Calculated properties

Formula	Space group	Case	Theory	Volume [Å³/atom]	experiment
gamma-iron disilicide	-	-	DFT (PBEsol)	13	FeSi2 (P4/mmm): volume 12.88 Å³/atom (diffraction)
Cd₂Hg₂ZnSe₅	Imm2, No. 44	-	Stillinger-Weber (force field)	27	-
MgZn₃O₄	P4̄3m, No. 215	at 2 GPa	rigid-ion Morse (force field)	12	-
GaAl₂P₂Sb	I4̄m2, No. 119	+2% biaxial strain in the (001) plane	DFT (PBEsol)	23	-
Rb₂LaBiTe₃S	Pm, No. 6	-	DFT (r2SCAN)	38	-
titanium nitride	P6₃/mmc, No. 194	started as wurtzite	AM05	11	TiN (Fm-3m): volume 9.51 Å³/atom (diffraction)
WPt₅	P4/mmm, No. 123	-	hybrid DFT (HSE06)	15	-
AgAu₃Al₄	I4mm, No. 107	-	PET-OMAD-S (machine-learned potential)	16	-
Mg₂SeTe	P3m1, No. 156	-	hybrid DFT (HSE06)	30	-
Ga₃AlSb₂As₂	Pmm2, No. 25	-	DFT (PBEsol)	26	-
CoNi2IrAl4	Pmmm	-	optB88-vdW	12	-
Zn2BC2	I4/mmm	-	DFT (r2SCAN)	11	-
Sn₄Si₃C	P3m1, No. 156	-	hybrid DFT (HSE06)	24	-
Sc2HfZrTi4Sb4	Amm2	-	hybrid DFT (HSE06)	20	-
Al₂NP	Pmn2₁, No. 31	-	DFT (PBEsol)	15	-
OsPdAs	F4̄3m, No. 216	-	PBEsol+SOC	16	-
Hf₄NbVC₆	C2/m, No. 12	-	DFT (r2SCAN)	12	-
NaSbTe₂	R3m, No. 160	-	PET-OMat-S (machine-learned potential)	33	-
MgHg₂TeSSe	P2₁, No. 4	-	PET-MAD-S 1.6 (machine-learned potential)	29	-
CaInGa₂	Cmcm, No. 63	-	SevenNet-0 (machine-learned potential)	23	-
TiVNi2Si4	P4/mmm	-	PET-OMat-S (machine-learned potential)	12	-
Fr₂LuAgBr₆	Fm3̄m, No. 225	+0.75% uniaxial strain along [110]	DFT (PBEsol)	34	-
In₃GaP₂Sb₂	C2, No. 5	+1% biaxial strain in the (100) plane	MACE-MPA-0 (machine-learned potential)	29	-
silicon arsenide	I4mm, No. 107	-	HISS	18	-
AgInGeSe₄	I4̄, No. 82	+0.5% uniaxial strain along [001]	MACE-MPA-0 (machine-learned potential)	28	-
A15 Ta₃Au	Pm3̄n, No. 223	-	TM	18	volume 17.78 Å³/atom (diffraction)
IrRh	Pmmn	-	DFT (PBEsol)	14	-
HfNb₂Mn₃	P4/mmm, No. 123	-	DFT (r2SCAN)	15	-
Mg₃Zn₂O₅	I4/mmm, No. 139	at 12 GPa	DFT (PBEsol)	9	-
tantalum monoxide	P4/nmm, No. 129	-	DFT (LDA)	11	TaO (Fm-3m): volume 10.50 Å³/atom (diffraction)
tantalum arsenide	I4₁md, No. 109	+1% uniaxial strain along [001]	SevenNet-0+D3(BJ) (machine-learned potential)	17	-
LuSc₃S₄F₄	I4mm, No. 107	+2.25% biaxial strain in the (110) plane	DFT (PBEsol)	14	-